Relaxed structures from a DFT study of Si on N's site in Ta3N5 (Cmcm)

They can include metastable forms and reference structures, such as a clean host or a free molecule. Learned potentials proposed many of the starting structures, and made any amorphous part.

A periodic cell (N49SiTa30, charge +3), relaxed in r2SCAN with forces of up to 0.28 eV/Å left:
80
Lattice="0 -10.2616 0 0 0 10.2984 -9.6807 -5.1308 0" pbc="T T T"
Ta -7.578 -11.767 0.534
Ta -2.109 -6.632 0.516
Ta -3.793 -11.641 0.626
Ta -9.676 -6.467 0.639
Ta -5.886 -6.511 0.617
N -5.74 -12.2 0.748
N -7.777 -7.184 0.752
N -3.946 -7.072 0.753
N -1.903 -2.053 0.753
N -8.207 -9.848 1.196
N -3.834 -9.783 1.2
N -0.011 -9.721 1.212
N -5.85 -4.653 1.207
N -1.478 -4.72 1.189
Si -0.006 -5.411 1.877
N -7.723 -12.693 2.486
Ta -0.01 -8.131 2.532
N -1.96 -7.567 2.485
Ta -3.888 -8.281 2.587
Ta -7.761 -8.231 2.634
N -5.826 -7.617 2.568
Ta -5.805 -3.151 2.594
Ta -1.931 -3.096 2.631
N -3.859 -2.473 2.559
N -0.002 -2.37 2.587
N -9.665 -14.855 3.917
N -7.759 -9.808 3.901
N -3.88 -9.802 3.921
N -5.791 -4.671 3.924
N -1.915 -4.672 3.894
N -5.815 -12.261 4.37
N -7.748 -7.114 4.379
N -3.866 -7.129 4.373
N -1.936 -1.983 4.375
N -9.679 -12.246 4.465
Ta -3.889 -11.648 4.533
Ta -5.792 -6.518 4.532
Ta -9.679 -6.44 4.495
Ta -7.75 -11.669 4.567
Ta -1.928 -6.531 4.553
Ta -9.679 -14.018 5.771
Ta -7.75 -8.898 5.757
Ta -3.875 -8.919 5.763
Ta -5.801 -3.791 5.771
Ta -1.928 -3.763 5.758
N -7.728 -13.426 5.927
N -9.677 -8.295 5.901
N -5.807 -8.309 5.91
N -1.946 -8.295 5.928
N -3.868 -3.18 5.905
N -7.747 -10.752 6.37
N -3.883 -10.772 6.367
N -5.8 -5.643 6.37
N -1.931 -5.62 6.362
N -0.009 -0.483 6.363
N -5.811 -12.992 7.747
N -9.678 -12.93 7.746
Ta -7.73 -12.26 7.706
Ta -3.878 -12.302 7.712
N -7.74 -7.872 7.721
N -3.863 -7.863 7.747
Ta -9.672 -7.161 7.677
Ta -5.787 -7.174 7.711
Ta -1.931 -7.127 7.696
N -1.936 -2.744 7.72
N -3.829 -10.772 9.06
N -7.606 -10.75 9.08
N -5.849 -5.637 9.065
N -2.091 -5.615 9.074
N 0 -0.497 9.071
N 0 -3.139 9.479
N -7.768 -13.386 9.617
Ta -7.786 -8.883 9.611
Ta -3.917 -8.938 9.641
Ta -0.002 -8.94 9.629
N -5.826 -8.324 9.557
N -1.914 -8.251 9.618
Ta -1.903 -3.746 9.613
N -3.855 -3.188 9.56
Ta -5.769 -3.801 9.655

A periodic cell (N49SiTa30, charge +5), relaxed in r2SCAN with forces of up to 0.15 eV/Å left:
80
Lattice="0 -10.2616 0 0 0 10.2984 -9.6807 -5.1308 0" pbc="T T T"
Ta -3.841 -11.62 0.644
Ta -5.851 -6.487 0.637
Ta -7.616 -11.679 0.736
Ta -2.073 -6.559 0.731
Ta -0.001 -1.383 0.675
N -5.78 -12.192 0.77
N -7.761 -7.129 0.787
N -3.911 -7.06 0.774
N -1.926 -2.001 0.789
N -7.651 -9.799 1.231
N -3.838 -9.774 1.232
N -0.002 -9.7 1.205
N -2.03 -4.672 1.229
N -5.849 -4.641 1.232
N -7.854 -12.683 2.473
N -1.837 -7.556 2.47
Ta -7.747 -8.292 2.614
Ta -3.906 -8.283 2.608
N -5.803 -7.62 2.585
Ta -5.791 -3.154 2.611
Ta -1.95 -3.164 2.614
N -3.891 -2.48 2.584
N -0.007 -2.425 2.597
Ta -0.006 -8.382 2.707
N -3.857 -9.805 3.934
N -5.817 -4.675 3.933
N -1.844 -4.672 3.95
N -7.824 -9.803 3.951
N -0.004 -9.825 3.997
N -5.868 -12.266 4.368
N -7.73 -7.136 4.407
N -3.823 -7.13 4.362
N -1.961 -2.01 4.411
Ta -3.903 -11.669 4.538
N -0.005 -7.151 4.453
Ta -5.787 -6.539 4.54
Ta -7.772 -11.618 4.571
Ta -1.919 -6.484 4.569
Ta -0.003 -1.487 4.582
Ta -0.003 -8.963 5.773
Ta -7.72 -8.885 5.794
Ta -3.89 -8.942 5.765
Ta -5.793 -3.81 5.767
Ta -1.966 -3.75 5.794
N -9.679 -8.299 5.92
N -5.792 -8.298 5.912
N -3.889 -3.168 5.91
N -7.772 -13.467 6.028
N -1.911 -8.336 6.027
N -7.607 -10.755 6.393
N -3.912 -10.768 6.376
N -5.79 -5.64 6.376
N -2.095 -5.624 6.389
N -0.01 -0.513 6.407
Ta -2.092 -7.165 7.649
N -5.753 -12.975 7.745
Ta -7.585 -12.3 7.651
Ta -3.834 -12.28 7.738
N -7.751 -7.874 7.742
Ta -9.678 -7.177 7.743
Ta -5.837 -7.151 7.736
N -1.93 -2.742 7.734
N -3.927 -7.836 7.752
N -0.002 -7.509 7.958
N -3.832 -10.753 9.092
N -8.106 -10.706 9.094
N -9.676 -5.617 9.066
N -5.853 -5.623 9.092
N -1.568 -5.576 9.091
Si -9.679 -11.358 9.21
N -7.74 -13.375 9.583
N -5.816 -8.303 9.567
N -1.943 -8.24 9.59
N -3.868 -3.165 9.565
N -0.005 -3.068 9.604
Ta -0.002 -8.966 9.668
Ta -3.867 -8.914 9.692
Ta -5.822 -3.78 9.691
Ta -7.734 -8.799 9.75
Ta -1.959 -3.672 9.759

A periodic cell (N49SiTa30, charge +4, atomic moments summing to 0.6 μB), relaxed in r2SCAN with forces of up to 0.28 eV/Å left:
80
Lattice="0 -10.2616 0 0 0 10.2984 -9.6807 -5.1308 0" pbc="T T T"
Ta -2.119 -6.622 0.539
Ta -7.564 -11.753 0.551
Ta -3.793 -11.633 0.627
Ta -9.677 -6.511 0.643
Ta -5.885 -6.504 0.619
N -5.741 -12.184 0.757
N -7.77 -7.182 0.758
N -3.942 -7.053 0.759
N -1.909 -2.05 0.759
N -8.186 -9.828 1.2
N -3.833 -9.775 1.2
N -0.003 -9.706 1.162
N -1.506 -4.701 1.198
N -5.853 -4.646 1.206
Si -0.005 -5.368 1.786
N -7.755 -12.725 2.476
N -1.928 -7.595 2.478
Ta -3.881 -8.29 2.593
Ta -0.008 -8.275 2.609
Ta -7.744 -8.219 2.642
N -5.817 -7.613 2.569
Ta -5.811 -3.158 2.599
Ta -1.944 -3.087 2.638
N -3.867 -2.47 2.564
N -0.002 -2.358 2.586
N -9.668 -14.898 3.927
N -7.749 -9.803 3.896
N -3.877 -9.801 3.926
N -5.792 -4.67 3.928
N -1.918 -4.67 3.893
N -5.827 -12.257 4.366
N -7.742 -7.116 4.386
N -3.857 -7.124 4.367
N -0.001 -7.122 4.411
N -1.942 -1.985 4.383
Ta -3.899 -11.651 4.534
Ta -5.782 -6.52 4.535
Ta -1.936 -6.524 4.547
Ta 0 -1.357 4.527
Ta -7.747 -11.659 4.553
Ta -9.679 -14.024 5.786
Ta -7.737 -8.895 5.761
Ta -3.864 -8.92 5.769
Ta -5.814 -3.788 5.774
Ta -1.941 -3.762 5.76
N -7.74 -13.423 5.921
N -9.678 -8.296 5.894
N -5.796 -8.307 5.913
N -1.936 -8.292 5.922
N -3.88 -3.176 5.909
N -7.75 -10.75 6.359
N -3.883 -10.77 6.37
N -5.804 -5.64 6.371
N -1.932 -5.619 6.356
N -0.012 -0.488 6.371
N -9.678 -12.941 7.731
Ta -3.887 -12.298 7.712
Ta -7.732 -12.248 7.705
N -7.738 -7.88 7.721
Ta -9.674 -7.173 7.678
Ta -5.781 -7.168 7.71
Ta -1.931 -7.115 7.698
N -1.939 -2.75 7.721
N -5.822 -12.985 7.751
N -3.853 -7.854 7.753
N -0.001 -0.508 9.047
N -3.819 -10.766 9.062
N -7.62 -10.744 9.081
N -5.86 -5.632 9.065
N -2.068 -5.611 9.077
N 0 -3.104 9.502
N -7.787 -13.367 9.636
Ta -0.001 -8.974 9.576
Ta -7.768 -8.872 9.598
Ta -3.902 -8.935 9.641
N -5.816 -8.319 9.562
N -1.893 -8.237 9.637
Ta -1.92 -3.738 9.601
N -3.865 -3.184 9.564
Ta -5.782 -3.8 9.657

A periodic cell (N99SiTa60, charge +5), relaxed in r2SCAN with forces of up to 0.12 eV/Å left:
160
Lattice="5.8084 -5.1308 10.2984 5.8084 -5.1308 -10.2984 13.553 5.1308 0" pbc="T T T"
Ta 15.495 -1.375 -9.682
N 13.579 -2 -9.532
Si 7.713 -4.049 -9.24
N 6.141 -4.677 -9.114
Ta 13.62 -3.15 -7.723
N 11.68 -2.497 -7.72
N 15.512 -2.436 -7.717
Ta 9.835 -3.1 -7.633
N 5.65 -4.675 -6.364
N 9.81 -4.653 -6.392
N 13.583 -4.666 -6.36
N 15.489 0.481 -6.373
N 9.631 -1.938 -6.023
N 13.558 -1.973 -5.908
N 17.425 -1.997 -5.902
N 21.308 -1.96 -5.927
Ta 9.697 -6.526 -5.792
Ta 11.65 -1.354 -5.752
Ta 15.498 -1.368 -5.765
Ta 19.355 -1.423 -5.76
Ta 7.73 -1.305 -5.65
Ta 5.819 -3.79 -4.491
Ta 9.682 -3.778 -4.522
Ta 13.552 -3.757 -4.54
Ta 17.421 -3.762 -4.529
Ta 15.502 1.357 -4.527
N 3.891 -3.153 -4.398
N 7.749 -3.159 -4.404
N 11.608 -3.157 -4.413
N 15.484 -3.171 -4.389
N 19.373 -3.156 -4.395
N 13.563 1.96 -4.404
N 9.644 -5.613 -3.937
N 13.536 -5.629 -3.913
N 7.741 -0.474 -3.906
N 11.603 -0.492 -3.933
N 15.503 -0.489 -3.924
N 19.409 -0.493 -3.925
Ta 9.642 -7.118 -2.6
Ta 13.539 -7.078 -2.606
N 5.821 -2.736 -2.581
N 9.686 -2.738 -2.586
N 13.545 -2.733 -2.574
N 17.425 -2.707 -2.58
N 21.308 -2.686 -2.571
Ta 3.893 -2.021 -2.603
Ta 11.611 -2.03 -2.584
Ta 15.492 -2.028 -2.581
Ta 19.359 -2.021 -2.573
N 11.624 2.402 -2.586
N 15.502 2.436 -2.577
Ta 13.552 3.096 -2.625
N 11.635 -7.861 -2.538
Ta 7.764 -2.049 -2.54
N 9.726 -5.645 -1.215
N 13.535 -5.648 -1.187
N 17.455 -5.622 -1.214
N 21.286 -5.617 -1.226
N 4.041 -0.489 -1.232
N 7.789 -0.51 -1.227
N 11.623 -0.502 -1.235
N 15.487 -0.496 -1.231
N 19.337 -0.486 -1.232
Ta 11.483 -8.925 -0.812
N 7.76 -3.188 -0.758
N 11.616 -3.166 -0.77
N 15.485 -3.173 -0.77
N 19.352 -3.151 -0.764
N 3.88 -3.132 -0.75
N 9.704 1.969 -0.769
N 13.559 1.976 -0.758
N 9.652 -8.295 -0.718
Ta 5.828 -3.781 -0.627
Ta 9.708 -3.792 -0.602
Ta 17.416 -3.751 -0.625
Ta 21.253 -3.777 -0.612
Ta 13.545 -3.724 -0.626
Ta 7.803 1.339 -0.615
Ta 11.614 1.336 -0.635
Ta 15.493 1.349 -0.635
N 13.505 -8.401 -0.532
Ta 9.606 -6.538 0.619
Ta 17.484 -6.47 0.613
Ta 13.688 -6.426 0.626
Ta 3.883 -1.476 0.573
Ta 7.769 -1.392 0.624
Ta 11.616 -1.379 0.622
Ta 15.483 -1.375 0.618
Ta 19.325 -1.366 0.618
Ta 13.533 3.644 0.563
N 13.55 -2.014 0.746
N 15.49 3.124 0.732
N 15.554 -7.088 0.769
N 5.823 -1.956 0.769
N 9.695 -2.009 0.759
N 17.409 -1.985 0.754
N 21.275 -1.951 0.757
N 11.617 3.158 0.772
N 9.76 -4.689 1.234
N 21.29 -4.65 1.222
N 5.796 -4.645 1.216
N 17.447 -4.646 1.227
N 3.481 0.461 1.183
N 7.798 0.46 1.221
N 11.624 0.474 1.214
N 15.485 0.474 1.216
N 13.548 -4.647 1.262
N 13.481 -7.873 2.245
N 9.652 -7.585 2.528
Ta 5.82 -3.122 2.567
Ta 9.701 -3.132 2.565
Ta 13.55 -3.098 2.598
Ta 17.408 -3.115 2.579
Ta 21.251 -3.131 2.573
N 3.877 -2.42 2.556
N 7.759 -2.448 2.575
N 11.621 -2.415 2.583
N 15.482 -2.418 2.581
N 19.346 -2.425 2.571
Ta 11.622 1.993 2.584
Ta 15.491 2 2.571
N 13.558 2.698 2.567
Ta 11.464 -8.302 2.706
N 5.806 -4.661 3.912
N 9.681 -4.659 3.929
N 17.426 -4.655 3.918
N 13.533 -4.643 3.936
N 11.619 0.47 3.927
N 15.497 0.484 3.923
N 11.65 -7.094 4.3
N 5.821 -1.99 4.376
N 9.683 -1.993 4.388
N 13.55 -1.984 4.417
N 17.425 -1.982 4.394
N 21.306 -1.966 4.376
Ta 7.754 -1.393 4.508
Ta 11.607 -1.37 4.53
Ta 15.498 -1.367 4.532
Ta 19.359 -1.383 4.52
Ta 9.652 -6.495 4.554
Ta 5.823 -3.782 5.722
Ta 9.671 -3.758 5.738
Ta 17.422 -3.758 5.767
Ta 13.552 -3.709 5.778
Ta 15.505 1.366 5.76
N 7.745 -3.161 5.92
N 11.597 -3.16 5.943
N 15.49 -3.155 5.913
N 3.895 -3.146 5.904
N 9.666 -5.614 6.37
N 11.613 -0.484 6.382
N 15.518 -0.475 6.375
N 19.393 -0.49 6.367
N 13.562 -2.685 7.726
Ta 11.661 -1.989 7.71
Ta 15.517 -2.008 7.719
N 9.644 -2.705 7.787
N 19.164 -0.526 9.061
Ta 9.813 -3.75 9.53
N 11.668 -3.199 9.545

A periodic cell (N99SiTa60, charge +4, atomic moments summing to 0.7 μB), relaxed in r2SCAN:
160
Lattice="5.8084 -5.1308 10.2984 5.8084 -5.1308 -10.2984 13.553 5.1308 0" pbc="T T T"
Ta 15.497 -1.361 -9.67
N 13.564 -1.963 -9.526
N 5.801 -4.592 -9.085
Ta 9.697 -3.108 -7.709
Ta 13.551 -3.097 -7.718
N 11.606 -2.428 -7.722
N 15.488 -2.412 -7.713
N 9.703 -4.632 -6.373
N 13.52 -4.635 -6.371
N 15.5 0.495 -6.372
N 5.823 -4.661 -6.324
N 5.806 -1.983 -5.872
N 9.651 -1.972 -5.905
N 13.543 -1.967 -5.897
N 17.423 -1.963 -5.897
N 21.302 -1.979 -5.892
Ta 9.673 -6.473 -5.795
Ta 11.605 -1.363 -5.761
Ta 15.488 -1.364 -5.762
Ta 7.727 -1.35 -5.71
Ta 19.358 -1.405 -5.725
Ta 5.802 -3.758 -4.457
Ta 17.409 -3.765 -4.528
Ta 9.662 -3.73 -4.516
Ta 13.559 -3.726 -4.529
Ta 15.497 1.37 -4.517
N 3.869 -3.152 -4.363
N 11.607 -3.165 -4.373
N 19.351 -3.161 -4.382
N 7.732 -3.147 -4.36
N 15.487 -3.134 -4.386
N 13.56 2 -4.402
N 9.531 -5.599 -3.93
N 13.7 -5.597 -3.934
N 7.751 -0.469 -3.907
N 11.614 -0.474 -3.923
N 15.479 -0.47 -3.916
N 19.343 -0.487 -3.899
Ta 9.526 -7.148 -2.691
Ta 13.708 -7.142 -2.694
N 5.8 -2.692 -2.553
N 9.676 -2.688 -2.563
N 13.547 -2.688 -2.567
N 17.406 -2.7 -2.562
N 21.239 -2.68 -2.567
Ta 3.86 -2.008 -2.551
Ta 7.744 -2.003 -2.556
Ta 11.617 -1.991 -2.572
Ta 15.48 -2 -2.57
N 11.625 2.432 -2.573
N 15.483 2.43 -2.567
Ta 13.556 3.119 -2.583
Ta 19.307 -2.004 -2.548
N 11.616 -7.491 -2.383
N 13.191 -5.554 -1.258
Si 11.619 -6.202 -1.152
N 10.046 -5.556 -1.247
N 17.461 -5.6 -1.22
N 21.318 -5.593 -1.224
N 3.85 -0.459 -1.22
N 7.747 -0.477 -1.204
N 11.624 -0.457 -1.216
N 15.477 -0.475 -1.206
N 19.319 -0.467 -1.204
N 7.739 -3.175 -0.753
N 15.482 -3.173 -0.754
N 9.679 -8.222 -0.732
N 13.552 -8.224 -0.736
N 3.86 -3.131 -0.742
N 11.612 -3.096 -0.741
N 19.36 -3.135 -0.732
N 9.686 1.998 -0.745
N 13.552 2.03 -0.735
Ta 11.618 -8.926 -0.602
Ta 17.431 -3.753 -0.608
Ta 21.298 -3.761 -0.608
Ta 5.792 -3.747 -0.604
Ta 9.676 -3.657 -0.562
Ta 13.555 -3.661 -0.564
Ta 7.748 1.383 -0.609
Ta 11.613 1.388 -0.612
Ta 15.482 1.383 -0.612
Ta 17.459 -6.481 0.622
Ta 3.858 -1.35 0.626
Ta 7.731 -1.341 0.635
Ta 11.616 -1.342 0.631
Ta 15.489 -1.345 0.639
Ta 19.317 -1.343 0.634
Ta 13.549 3.753 0.633
Ta 9.599 -6.558 0.729
Ta 13.609 -6.563 0.731
N 15.493 -7.037 0.757
N 9.676 -1.982 0.76
N 13.547 -1.985 0.762
N 17.407 -1.956 0.777
N 5.803 -1.949 0.772
N 21.285 -1.895 0.763
N 11.618 3.184 0.776
N 15.486 3.177 0.774
N 9.649 -4.66 1.218
N 13.552 -4.668 1.217
N 5.774 -4.624 1.245
N 17.441 -4.637 1.232
N 21.298 -4.62 1.223
N 3.863 0.514 1.228
N 7.754 0.497 1.24
N 11.618 0.505 1.235
N 15.469 0.499 1.238
N 9.753 -7.55 2.499
N 13.49 -7.553 2.517
Ta 5.802 -3.082 2.56
Ta 9.679 -3.125 2.597
Ta 13.541 -3.133 2.601
Ta 17.407 -3.119 2.583
Ta 21.279 -3.122 2.595
N 3.866 -2.396 2.585
N 7.745 -2.416 2.586
N 11.61 -2.432 2.576
N 15.477 -2.437 2.582
N 19.369 -2.438 2.579
Ta 11.609 2.033 2.586
Ta 15.481 2.033 2.582
N 13.553 2.739 2.581
Ta 11.622 -8.343 2.688
N 9.708 -4.654 3.932
N 13.533 -4.652 3.935
N 5.815 -4.64 3.93
N 17.411 -4.647 3.929
N 11.603 0.492 3.928
N 15.487 0.485 3.926
N 5.806 -1.953 4.407
N 9.675 -1.984 4.399
N 13.547 -1.974 4.392
N 17.43 -1.962 4.384
N 21.326 -1.96 4.37
Ta 11.614 -1.36 4.528
Ta 15.486 -1.378 4.526
Ta 19.367 -1.403 4.532
Ta 7.745 -1.34 4.501
Ta 9.694 -6.494 4.583
Ta 5.811 -3.796 5.683
Ta 15.455 1.345 5.749
Ta 9.726 -3.758 5.753
Ta 17.424 -3.755 5.769
Ta 13.566 -3.744 5.776
N 11.629 -3.159 5.916
N 15.498 -3.146 5.91
N 3.892 -3.183 5.981
N 7.726 -3.179 5.979
N 9.687 -5.602 6.384
N 11.622 -0.482 6.374
N 15.478 -0.482 6.376
N 19.369 -0.47 6.376
N 9.739 -2.677 7.729
N 13.573 -2.705 7.731
Ta 11.673 -1.998 7.734
Ta 15.51 -2.008 7.731
N 19.363 -0.457 9.051
N 11.621 -3.142 9.555
Ta 9.681 -3.751 9.694

A periodic cell (N99SiTa60, charge +6, atomic moments summing to 0.5 μB), relaxed in r2SCAN with forces of up to 0.12 eV/Å left:
160
Lattice="5.8084 -5.1308 10.2984 5.8084 -5.1308 -10.2984 13.553 5.1308 0" pbc="T T T"
Ta 15.496 -1.371 -9.683
N 13.585 -1.999 -9.534
Si 7.678 -4.016 -9.258
N 6.095 -4.635 -9.15
N 9.252 -4.641 -9.126
Ta 13.618 -3.155 -7.724
N 11.671 -2.518 -7.722
N 15.509 -2.426 -7.718
Ta 9.831 -3.105 -7.624
N 9.792 -4.652 -6.396
N 13.581 -4.661 -6.361
N 15.491 0.48 -6.379
N 5.641 -4.692 -6.341
N 9.612 -1.93 -6.033
N 13.551 -1.969 -5.913
N 17.423 -1.998 -5.899
N 21.299 -1.959 -5.928
Ta 9.684 -6.53 -5.796
Ta 11.642 -1.353 -5.756
Ta 15.495 -1.374 -5.766
Ta 19.353 -1.443 -5.729
Ta 7.716 -1.296 -5.647
Ta 5.816 -3.784 -4.454
Ta 9.67 -3.775 -4.522
Ta 17.409 -3.758 -4.526
Ta 13.539 -3.749 -4.542
Ta 15.501 1.356 -4.529
N 7.742 -3.158 -4.404
N 11.593 -3.152 -4.416
N 15.474 -3.166 -4.388
N 19.368 -3.153 -4.384
N 3.885 -3.147 -4.394
N 13.555 1.955 -4.423
N 9.636 -5.612 -3.939
N 13.515 -5.622 -3.916
N 7.735 -0.465 -3.911
N 11.591 -0.489 -3.94
N 15.499 -0.485 -3.928
N 19.414 -0.496 -3.914
Ta 13.547 3.081 -2.65
N 11.618 -7.855 -2.556
Ta 9.64 -7.101 -2.598
Ta 13.52 -7.066 -2.612
N 5.805 -2.731 -2.583
N 9.673 -2.733 -2.588
N 13.534 -2.722 -2.576
N 17.42 -2.701 -2.578
N 21.314 -2.687 -2.559
Ta 3.872 -2.014 -2.601
Ta 11.599 -2.021 -2.587
Ta 15.484 -2.021 -2.58
Ta 19.355 -2.021 -2.558
N 11.62 2.394 -2.598
N 15.493 2.43 -2.582
Ta 7.756 -2.04 -2.542
N 9.694 -5.634 -1.215
N 13.539 -5.635 -1.193
N 17.459 -5.618 -1.214
N 21.296 -5.611 -1.235
N 4.02 -0.473 -1.237
N 7.782 -0.505 -1.232
N 11.612 -0.494 -1.238
N 15.474 -0.485 -1.234
N 19.31 -0.477 -1.23
Ta 11.474 -8.971 -0.866
N 7.743 -3.177 -0.762
N 11.604 -3.161 -0.773
N 15.474 -3.161 -0.774
N 19.347 -3.148 -0.758
N 9.699 1.982 -0.773
N 13.551 1.994 -0.756
N 9.674 -8.284 -0.673
N 3.868 -3.113 -0.745
Ta 5.813 -3.77 -0.624
Ta 9.695 -3.772 -0.607
Ta 21.251 -3.784 -0.632
Ta 13.532 -3.708 -0.635
Ta 17.404 -3.744 -0.63
Ta 7.799 1.34 -0.619
Ta 11.606 1.343 -0.638
Ta 15.485 1.355 -0.635
N 13.467 -8.357 -0.534
Ta 9.519 -6.514 0.62
Ta 17.511 -6.458 0.606
Ta 13.767 -6.4 0.62
Ta 3.87 -1.459 0.572
Ta 7.754 -1.387 0.622
Ta 11.604 -1.371 0.621
Ta 15.465 -1.366 0.618
Ta 19.285 -1.351 0.618
Ta 13.528 3.635 0.574
N 13.537 -2.007 0.741
N 15.478 3.145 0.734
N 15.576 -7.065 0.765
N 9.682 -2.002 0.756
N 17.388 -1.986 0.753
N 5.806 -1.941 0.767
N 21.239 -1.913 0.753
N 11.612 3.166 0.768
N 9.72 -4.676 1.232
N 5.768 -4.634 1.213
N 17.453 -4.642 1.224
N 21.271 -4.637 1.206
N 7.797 0.464 1.216
N 11.614 0.481 1.21
N 15.476 0.484 1.213
N 13.567 -4.632 1.262
N 13.423 -7.831 2.214
N 9.666 -7.602 2.48
Ta 5.81 -3.111 2.562
Ta 9.69 -3.123 2.56
Ta 13.537 -3.09 2.596
Ta 17.393 -3.117 2.579
Ta 21.237 -3.144 2.579
N 3.866 -2.409 2.551
N 7.749 -2.436 2.572
N 11.61 -2.406 2.579
N 15.469 -2.409 2.58
N 19.337 -2.436 2.562
Ta 11.616 1.997 2.581
Ta 15.483 2.005 2.569
N 13.551 2.712 2.555
Ta 11.45 -8.347 2.769
N 5.8 -4.659 3.903
N 9.683 -4.653 3.924
N 17.406 -4.658 3.91
N 13.506 -4.639 3.935
N 11.612 0.477 3.926
N 15.487 0.491 3.922
N 11.635 -7.099 4.324
N 5.806 -1.988 4.372
N 9.67 -1.988 4.388
N 13.539 -1.976 4.417
N 17.419 -1.978 4.387
N 21.309 -1.967 4.355
Ta 7.74 -1.39 4.502
Ta 11.598 -1.365 4.525
Ta 15.489 -1.365 4.525
Ta 19.354 -1.383 4.505
Ta 9.644 -6.479 4.563
Ta 5.814 -3.779 5.712
Ta 9.662 -3.749 5.731
Ta 17.408 -3.758 5.757
Ta 13.537 -3.695 5.777
Ta 15.505 1.365 5.761
N 7.735 -3.154 5.915
N 11.584 -3.151 5.944
N 3.887 -3.14 5.9
N 15.478 -3.15 5.905
N 9.643 -5.61 6.368
N 11.601 -0.481 6.381
N 15.518 -0.473 6.372
N 19.39 -0.494 6.353
N 13.555 -2.676 7.725
Ta 11.653 -1.985 7.706
Ta 15.513 -2.01 7.708
N 9.626 -2.695 7.786
N 19.157 -0.542 9.03
Ta 9.808 -3.74 9.516
N 11.659 -3.206 9.545
